First-principles data

1. monoclinic LiTaTeO6 (space group P21, monoclinic): r²SCAN formation energy -2.08 eV/atom
2. normal spinel MnGa2O4: r2SCAN+U formation energy -2.17 eV/atom
3. monoclinic YNbO4 (space group P2/c, monoclinic): PBEsol formation energy -3.25 eV/atom
4. hexagonal KAuTe (space group P63/mmc, hexagonal): r²SCAN formation energy -0.77 eV/atom
5. orthorhombic NaGd2CrS5 (space group Cmcm, orthorhombic): PBE formation energy -1.49 eV/atom
6. monoclinic Pb2Hg3CrO8 (space group P21/c, monoclinic): r2SCAN+rVV10 formation energy -1.17 eV/atom
7. tetragonal Eu2HfO4Cl2 (space group I4/mmm, tetragonal): r²SCAN formation energy -3.12 eV/atom
8. BaRu2O5F2 (space group C2): r²SCAN formation energy -1.81 eV/atom
9. rhombohedral YMnAl (space group R-3m, rhombohedral): r²SCAN formation energy -0.34 eV/atom
10. AgIr(PO4)2 (space group P-1): HSE06 formation energy -1.48 eV/atom
11. monoclinic Na3LuSnO5 (space group C2/m, monoclinic): r²SCAN formation energy -2.34 eV/atom
12. tetragonal CsRh4Zn2Si2 (space group P4/mmm, tetragonal): r²SCAN formation energy -0.45 eV/atom
13. monoclinic Hg4TeI2 (space group C2, monoclinic): rev-vdW-DF2 formation energy -0.12 eV/atom
14. Ce5Fe2B6 (space group R-3m): r²SCAN formation energy -0.39 eV/atom
15. cubic Cs2SrHgBr6 (space group Fm-3m, cubic): r2SCAN+rVV10 formation energy -1.70 eV/atom
16. orthorhombic Ba7Al4Ge9 (space group Fmm2, orthorhombic): r²SCAN formation energy -0.62 eV/atom
17. monoclinic Rb3BP2 (space group C2/c, monoclinic): r²SCAN formation energy -0.54 eV/atom
18. CsCuO2 (space group C2/c), no spin: r2SCAN+U formation energy -1.21 eV/atom
19. cubic Eu3Sn (space group Pm-3m, cubic): r²SCAN formation energy -0.53 eV/atom
20. tetragonal Cr2TiO6 (space group P42/mnm, tetragonal): r²SCAN formation energy -2.52 eV/atom
21. Na3Os2O7 (space group I4/mmm): r²SCAN formation energy -1.44 eV/atom
22. cubic Pa2TcCu (space group Fm-3m, cubic): r²SCAN formation energy 0.02 eV/atom
23. orthorhombic HgSO4 (space group Pmn21, orthorhombic): r²SCAN formation energy -1.14 eV/atom [experimental value: formation enthalpy -707.4 kJ/mol (powder, standard thermochemical table)]
24. monoclinic Rb2CrCl4 (space group P21/c, monoclinic): r2SCAN+rVV10 formation energy -1.94 eV/atom